Simulation summary

compound  space group  case  method  remark  result  expt.
GaSb strained by +0% and capped with Cd₂STe, cation layer first  -  -  VASP (PBE)  positive if it keeps its carrier in the second material  VBO 1.15 eV; conduction band offset (CBO) -0.638 eV  -
LaNi₂Sb₂ (100)  P4/nmm, #129  -  DFT (r2SCAN)  -  r2SCAN-calculated energy of nondissociative adsorption of CH₄ -0.22 eV  -
lithium aluminate (LiAlO₂)  R3̄m, #166  -  hybrid DFT (HSE06)  -  calculated lowest direct bandgap 8.07 eV  -
NaThBi₄  Cmcm, #63  -  r²SCAN+rVV10  -  cell volume per atom 30.9 A^3/atom  -
half-Heusler HfPtSn  -  -  DFT (r2SCAN)  -  formation energy from the elements -1.08 eV/atom  -
Cs₂PtAs₂  Cmcm, #63  -  DFT (r2SCAN)  -  magnetization M 0.00 μB per atom  -
Si:B,C grown at 1000 °C with [B] = 10^18 cm⁻³ and [C] = 10^19 cm⁻³  -  -  VASP (PBEsol)  -  log10 of the hole concentration in cm⁻³ 17.96; common logarithm of the solubility per cubic centimeter 19.91; supersaturation expressed as a chemical potential difference 1.03 eV  -
Y₂B₂Cl  P6̄m2, #187  face: (0 0 1)  a learned potential, on slabs that it relaxed and DFT didn't  -  ⟨γ⟩_Wulff (MLIP-relaxed slabs, not DFT-relaxed) 1.14 J/m²; fractional contribution of the dominant facet family to the Wulff surface area, using MLFF-relaxed rather than DFT-relaxed slabs 35 %; flatness of the Wulff polyhedron based on surface slabs relaxed only with a machine-learned force field 1.79; elongation of the equilibrium crystal shape from slabs relaxed with a machine-learned potential rather than DFT 1; sphericity of the equilibrium crystal shape from slabs relaxed with a machine-learning potential rather than DFT 0.91; proportion of the equilibrium habit covered by {001} faces, based on MLP-relaxed slabs without DFT re-relaxation 35 %  -
PrPt2H2  P6/mmm  -  DFT (r2SCAN)  -  ρ 12.74 g/cm³; ΔE vs. competing phases 53 meV atom⁻¹; DOS at the Fermi level 0.46 per eV per atom  -
Br–Si–Si–NH₂ surface dimer under −1% strain  -  -  DFT-PBE  -  combined strain and steric hindrance energy -0.02 eV per dimer; IP 4.68 eV  -
La₂ThBi₃ (130)  Immm, #71  -  r²SCAN+rVV10  -  workfunction 3.29 eV  -
10^20.7 cm⁻³ Ga-doped Ge after growth at 700 °C in 10^−2.5 bar of hydrogen followed by an anneal at 400 °C  -  -  VASP (PBEsol)  -  log10 of the hole concentration in cm⁻³ 20.70; acceptor ionization energy 0.00790 eV; common logarithm of the solubility per cubic centimeter 20.83  -
AlGa₃As₂Sb₂ strained by +0% and capped with GaInAs₂, cation layer first  -  -  DFT-PBEsol  -  absolute barrier strain 0.343 %  -
TlSbO₃  P3̄1c, #163  -  r²SCAN+rVV10  -  cell volume per atom 17.2 A^3/atom  TlSbO3 (P6322): volume = 17.40 Å³/atom (diffraction)
TlIF6  R-3  -  r²SCAN, averaged at 300 K  -  average hole effective mass 1.79 m₀  -
GaSe with dopant densities of 10^16 cm⁻³ for Cd and 10^16 cm⁻³ for O after growth at 575 °C with anion share 1  -  -  Ours   (r²SCAN)  -  log10 of the hole concentration in cm⁻³ 15.93; acceptor ionization energy 0.124 eV; common logarithm of the solubility per cubic centimeter 16.62; supersaturation expressed as a chemical potential difference -0.172 eV  -
Li2ZnO2  P-4m2  -  DFT (r2SCAN)  -  cell volume per atom 9.4 A^3/atom  -
BaLaAl₄  P6/mmm, #191  -  DFT (r2SCAN)  -  cell volume per atom 28.7 A^3/atom  -
CsZr₂P₃  P3̄m1, #164  -  r²SCAN+rVV10  -  formation energy from the elements -1.15 eV/atom  -
Ca2AgSi2  Cmcm  -  a learned potential, on a structure that the potential relaxed and DFT didn't  -  volume after relaxation with a machine-learning interatomic potential instead of DFT 22.61 A^3/atom; MLIP formation energy (MLIP-relaxed structure, no DFT relaxation) -0.407 eV/atom; MLIP energy above competing phases (MLIP-relaxed structure, no DFT relaxation) 37 meV atom⁻¹  -
Yb₂RuH₆  Fm3̄m, #225  -  r²SCAN+rVV10  -  ρ 8.46 g/cm³; ΔE vs. competing phases -155 meV atom⁻¹; cohesive energy of the solid 3.50 eV/atom; DOS at the Fermi level 0.35 per eV per atom  density = 7.68 g/cm³ (H6RuSr2 type)
Ni₂RhPt₂  I4mm, #107  -  DFT (r2SCAN)  -  ρ 15.23 g/cm³; cohesive energy of the solid 5.30 eV/atom; DOS at the Fermi level 0.954 per eV per atom  -
Th2Ru2Pb  P4/mbm  -  DFT (r2SCAN)  -  formation energy from the elements -0.44 eV/atom  -
LaZn3P3  P63/mmc  -  r²SCAN+rVV10  -  ρ 5.02 g/cm³; ΔE vs. competing phases 14 meV atom⁻¹; cohesive energy of the solid 3.59 eV/atom  -
Au₂Be (001)  I4/mcm, #140  -  DFT-PBE  -  workfunction 4.62 eV  -
anhydrite (calcium sulfate)  Cmcm, #63  -  DFT (r2SCAN)  -  magnetization M 0.00 μB per atom  -
Pt₂Al  Fm3̄m, #225  -  r²SCAN+rVV10  -  formation energy from the elements -0.83 eV/atom  Pt2Al (Pmma): formation enthalpy = -264 kJ/mol, or -0.9121 eV/atom (quoted from the de Boer 1988 and Pretorius 1991 compilations)
PrCoSn₃ (001)  I4mm, #107  -  learned potential, on a structure that it relaxed and DFT didn't  -  ΔE_C* (MLFF energy and relaxation, not DFT-relaxed) 2.54 eV; ML-potential ΔE_ads(CH₃) on the ML-relaxed, not DFT-relaxed, structure 0.71 eV; adsorption energy difference (C minus CH₃) from a machine-learning interatomic potential at its own optimized geometry without DFT reoptimization 1.84 eV  -
HoRh₃C (100)  Pm3̄m, #221  -  RPBE  -  dissociation barrier of adsorbed N₂ (RPBE) 2.57 eV; dissociative adsorption barrier of gas-phase N₂ (RPBE) 1.70 eV; RPBE energy of N₂ fragments coadsorbed on neighboring sites 0.79 eV; N₂ dissociation TS energy (RPBE) 1.70 eV; RPBE molecular adsorption energy of N₂ -0.87 eV  -
monoclinic scandium oxyfluoride (100)  P2₁/c, #14  -  DFT (r2SCAN)  -  IP 7.66 eV  -
Ta₂CSb₂  P3̄m1, #164  -  DFT (r2SCAN)  -  ρ 10.43 g/cm³; ΔE vs. competing phases 89 meV atom⁻¹; cohesive energy of the solid 6.05 eV/atom; DOS at the Fermi level 0.40 per eV per atom  -
LaCuSn (101̄2)  P6₃/mmc, #194  -  RPBE  -  RPBE energy of CH₄ fragments coadsorbed on neighboring sites 0.28 eV  -